First-principles data

Crystal	Space group	Case	Method	Result	experiment
monoclinic SnFBr	C2/m	-	rVV10	unit cell dimension a 5.902 angstrom; b 5.899 angstrom; lattice constant c 7.810 angstrom; density 5.317 g/cc; β angle of the conventional unit cell 91.16 °	-
triclinic ordered SnS₁.₅Se₀.₅	P1̄	-	r2SCAN+D3(BJ)	unit cell dimension a 6.489 angstrom; b 7.398 angstrom; lattice constant c 7.399 angstrom; density 4.723 g/cc; average nearest-neighbour interatomic distance 2.591 angstrom; average distance between Se and its 3 nearest neighbours 2.684 angstrom	-
monoclinic CuNbO₃	C2/m	(001)-plane biaxial strain: +0.8%	r2SCAN meta-GGA	unit cell dimension a 9.620 angstrom; b 8.618 angstrom; lattice constant c 6.730 angstrom; density 4.868 g/cc; average nearest-neighbour interatomic distance 1.838 angstrom; shortest O–X distance (X in the first shell) 1.786 angstrom	CuNbO3 (C2/m): a = 9.499, b = 8.439, c = 6.768 Å (powder X-ray diffraction, on the paper's own axes)
trigonal HfPtS₄	P3̄m1	(0001)-plane biaxial strain: -1%	HSE06+D3	unit cell dimension a 3.529 angstrom; lattice constant c 11.36 angstrom; density 6.802 g/cc; average nearest-neighbour interatomic distance 2.442 angstrom; shortest Pt–X distance (X in the first shell) 2.371 angstrom; longest Pt bond length in the first coordination shell 2.371 angstrom	-
Na3ScCl6	R-3	-	r2SCAN meta-GGA	unit cell dimension a 6.958 angstrom; lattice constant c 17.77 angstrom; density 2.183 g/cc; average nearest-neighbour interatomic distance 2.578 angstrom; average distance between Na and its 6 nearest neighbours 2.826 angstrom	-
rhombohedral Bi	R3̄m	(112̄0)-plane biaxial strain: -0.8%	r2SCAN meta-GGA	unit cell dimension a 4.514 angstrom; lattice constant c 12.27 angstrom; density 9.554 g/cc; average nearest-neighbour interatomic distance 3.067 angstrom; shortest Bi–X distance (X in the first shell) 3.067 angstrom; longest Bi bond length in the first coordination shell 3.617 angstrom	unstrained Bi (R-3m): a = 4.55, c = 11.85 Å; unstrained Bi (rhombohedral A7, R-3m): density = 9.803 g/cm³ (298 K)
orthorhombic Cs₂KNaOI₂	Immm	-	r2SCAN meta-GGA	unit cell dimension a 4.844 angstrom; b 5.795 angstrom; lattice constant c 18.99 angstrom; density 3.724 g/cc; average nearest-neighbour interatomic distance 2.917 angstrom; shortest O–X distance (X in the first shell) 2.422 angstrom	-
orthorhombic Ta₅Pt	Cmmm	-	r2SCAN meta-GGA	unit cell dimension a 4.611 angstrom; b 13.51 angstrom; lattice constant c 3.348 angstrom; density 17.51 g/cc; average nearest-neighbour interatomic distance 2.796 angstrom; average distance between Pt and its 14 nearest neighbours 3.010 angstrom	-
Ag2PbS3	Cmc21	-	r2SCAN meta-GGA	unit cell dimension a 12.52 angstrom; b 7.182 angstrom; lattice constant c 6.806 angstrom; density 5.635 g/cc; average nearest-neighbour interatomic distance 2.520 angstrom; average distance between Pb and its 4 nearest neighbours 2.561 angstrom	-
PdNiAuIn	Pmmm	-3% biaxial strain in the (001) plane	r2SCAN meta-GGA	unit cell dimension a 3.672 angstrom; b 3.889 angstrom; lattice constant c 4.239 angstrom; density 13.08 g/cc; average nearest-neighbour interatomic distance 2.674 angstrom; shortest Au–X distance (X in the first shell) 2.674 angstrom	-
tetragonal MgPtIn	I4mm	-	r2SCAN meta-GGA	unit cell dimension a 3.477 angstrom; lattice constant c 8.875 angstrom; density 10.35 g/cc; average nearest-neighbour interatomic distance 2.795 angstrom	-
tetragonal CoGe₂	I4/mcm	-	r2SCAN meta-GGA	unit cell dimension a 5.708 angstrom; lattice constant c 5.035 angstrom; density 8.268 g/cc; average nearest-neighbour interatomic distance 2.488 angstrom; min. NN distance for Co 2.488 angstrom	CoGe2 (face-centered orthorhombic): density = 7.5 g/cm³
cinnabar-type CdTe	P3121	-	r2SCAN meta-GGA	unit cell dimension a 4.561 angstrom; lattice constant c 10.47 angstrom; density 6.339 g/cc; average nearest-neighbour interatomic distance 2.870 angstrom; shortest Cd–X distance (X in the first shell) 2.870 angstrom; longest Cd bond length in the first coordination shell 2.873 angstrom	CdTe (phase not stated): density = 5.87 g/cm³ (4 K)
trigonal CdMg₂S₃	P3m1	-	r2SCAN meta-GGA	unit cell dimension a 4.055 angstrom; lattice constant c 9.931 angstrom; density 3.019 g/cc; average nearest-neighbour interatomic distance 2.464 angstrom; average distance between S and its 4 nearest neighbours 2.484 angstrom	-
Hg2Zn2Se3Te	Cm	-2.4% biaxial strain in the (001) plane	r2SCAN meta-GGA	unit cell dimension a 13.83 angstrom; b 4.162 angstrom; lattice constant c 7.541 angstrom; density 6.933 g/cc; average nearest-neighbour interatomic distance 2.510 angstrom; shortest Se–X distance (X in the first shell) 2.417 angstrom	-
monoclinic IrSnSe	P2₁/c	-	r2SCAN meta-GGA	unit cell dimension a 6.438 angstrom; b 6.377 angstrom; lattice constant c 6.472 angstrom; density 10.59 g/cc; average nearest-neighbour interatomic distance 2.524 angstrom; β angle of the conventional unit cell 113.1 °	-